At the PBEsol level, Hf substituting for Zr (14-fold site) in Zr6Ru5Pd [C2/m] (1 in 12) shows a lattice constant a of 7.925 angstrom, a unit cell dimension b of 13.77 angstrom, a lattice parameter c of 4.591 angstrom, an average distance from the dopant site to its 14 nearest neighbors of 2.991 angstrom and a relative variation of the volume per atom of -0.174 %.
According to r2SCAN, a Zn substitutional on Ga (10-fold site) in CaAg6Ga4 [P-6m2] (12.5% Zn) has a lattice constant a of 7.365 angstrom, a lattice parameter c of 4.352 angstrom, an average distance from the dopant site to its 10 nearest neighbors of 2.862 angstrom and a relative variation of the volume per atom of -0.370 %.
According to r2SCAN, an Y substitutional on Sc in B1 scandium nitride (1 in 27) has a lattice constant a of 4.515 angstrom, an average distance from the dopant site to its 6 nearest neighbors of 2.325 angstrom and a relative variation of the volume per atom of 1.121 %.
According to r2SCAN, Cs substituting for K (next to 4 Ag, 4 As, 4 K and 3 Na) in K3NaAg2As2 [Pm] (1 in 12) has a lattice constant a of 6.240 angstrom, a unit cell dimension b of 5.894 angstrom, a lattice parameter c of 6.413 angstrom, an average distance from the dopant site to its 15 nearest neighbors of 3.745 angstrom and a relative variation of the volume per atom of 1.843 %.
According to r2SCAN, a Zn substitutional on Ga (site 2 of 2) in ordered Sc0.375Ga0.25Al0.375N [P3m1] (1 in 6) has a lattice constant a of 3.272 angstrom, a lattice parameter c of 20.93 angstrom, an average distance from the dopant site to its 4 nearest neighbors of 2.043 angstrom and a relative variation of the volume per atom of 0.234 %.
At the r2SCAN level, a P substitutional on S (site 1 of 2) in a sheet of ordered MoSSe0.5Te0.5 (1 in 12) shows a lattice constant a of 3.319 angstrom, a unit cell dimension b of 5.711 angstrom, a geometric thickness (center to center of the outermost atoms) of 3.521 angstrom, an average distance from the dopant site to its 3 nearest neighbors of 2.414 angstrom and a relative change in area per atom of 0.392 %.
According to r2SCAN, In5AlN4P2 [P3m1] has a lattice constant a of 3.657 angstrom and a lattice parameter c of 18.29 angstrom.
At the r2SCAN level, CsHgAlF6 [P312] shows a lattice constant a of 5.653 angstrom and a lattice parameter c of 6.224 angstrom.
According to r2SCAN, Sb substituting for Sn in SnSi2Ge3 [Cc] (1 in 6) has a lattice constant a of 7.021 angstrom, a unit cell dimension b of 12.25 angstrom, a lattice parameter c of 6.962 angstrom, an average distance from the dopant site to its 4 nearest neighbors of 2.673 angstrom and a relative variation of the volume per atom of 0.440 %.
According to r2SCAN, Pd substituting for Pt in CoPt2 [I4/mmm] (1 in 18) has a lattice constant a of 2.714 angstrom, a lattice parameter c of 11.41 angstrom, an average distance from the dopant site to its 12 nearest neighbors of 2.734 angstrom and a relative variation of the volume per atom of -0.115 %.
According to r2SCAN, Hf4FeNiAs2 [Pm] has a lattice constant a of 5.276 angstrom, a unit cell dimension b of 3.660 angstrom, a lattice parameter c of 7.501 angstrom, a theoretical density of 11.84 g/cm³, an average distance from each atom to its closest neighbor of 2.516 angstrom and a mean interatomic distance between hafnium and its 7 nearest neighbouring atoms of 2.773 angstrom.
At the r2SCAN level, Y2MnNi4P3 [P-4m2] shows a lattice constant a of 3.856 angstrom and a lattice parameter c of 9.657 angstrom.
At the r2SCAN level, Ba substituting for Rb in RbNaMg2P2 [P4mm] (1 in 8) shows a lattice constant a of 4.373 angstrom, a lattice parameter c of 7.859 angstrom, an average distance from the dopant site to its 13 nearest neighbors of 3.662 angstrom and a relative variation of the volume per atom of -0.586 %.
According to r2SCAN, a Fe substitutional on Ir in Ca5Ir3O12 [P-62m] (1 in 6) has a lattice constant a of 9.372 angstrom, a lattice parameter c of 3.205 angstrom, an average distance from the dopant site to its 6 nearest neighbors of 2.002 angstrom and a relative variation of the volume per atom of -0.087 %.
At the HSE06 level, Ge substituting for O (4-fold site) in fergusonite YNbO4 [C2/c] (1 in 16) shows a lattice constant a of 7.163 angstrom, a unit cell dimension b of 11.22 angstrom, a lattice parameter c of 4.987 angstrom, an avg. dopant–NN distance of 1.987 angstrom and a relative variation of the volume per atom of 5.857 %.
According to r2SCAN, an Au substitutional on Cu in Ca2LaCu [P4mm] (1 in 8) has a lattice constant a of 3.667 angstrom, a lattice parameter c of 9.686 angstrom, an average distance from the dopant site to its 8 nearest neighbors of 3.142 angstrom and a relative variation of the volume per atom of 0.573 %.
At the PBEsol level, rock-salt thulium monosulfide shows a lattice constant a of 5.457 angstrom, a theoretical density of 8.216 g/cm³, an average distance from each atom to its closest neighbor of 2.728 angstrom and a separation of the closest pair of atoms of 2.728 angstrom. Measurements on it find a = 5.412 Å (NaCl type, 298 K).
According to r2SCAN+D3(BJ), SbSe [C2/m] has a lattice constant a of 14.29 angstrom, a unit cell dimension b of 3.932 angstrom and a lattice parameter c of 4.208 angstrom.
At the r2SCAN level, Ag substituting for Cu (site 2 of 5) in SrZrCu10 [Pmmm] (1 in 20) shows a lattice constant a of 4.031 angstrom, a unit cell dimension b of 4.998 angstrom, a lattice parameter c of 8.896 angstrom, an average distance from the dopant site to its 8 nearest neighbors of 2.690 angstrom and a relative variation of the volume per atom of 2.080 %.
According to r2SCAN+D3(BJ), an As substitutional on Te in ordered GaTe0.25S0.75 [Cm] (1 in 4) has a lattice constant a of 15.92 angstrom, a unit cell dimension b of 3.704 angstrom, a lattice parameter c of 6.418 angstrom, an average distance from the dopant site to its 3 nearest neighbors of 2.389 angstrom and a relative variation of the volume per atom of -2.669 %.
According to r2SCAN, Ru substituting for W in δ-WN [P-6m2] (1 in 18) has a lattice constant a of 2.856 angstrom, a lattice parameter c of 2.915 angstrom, an average distance from the dopant site to its 6 nearest neighbors of 2.356 angstrom and a relative variation of the volume per atom of 0.464 %.
At the r2SCAN level, SnGeSi4 [P-3m1] shows a lattice constant a of 3.996 angstrom and a lattice parameter c of 19.73 angstrom.
According to r2SCAN, Cu4P3Se4 [P-1] has a lattice constant a of 6.438 angstrom, a unit cell dimension b of 7.078 angstrom and a lattice parameter c of 10.61 angstrom.
According to r2SCAN, Ta3PbS6 [P63/mcm] has a lattice constant a of 5.806 angstrom and a lattice parameter c of 14.95 angstrom. When it is measured, c = 14.84 Å (single crystal, single-crystal XRD of).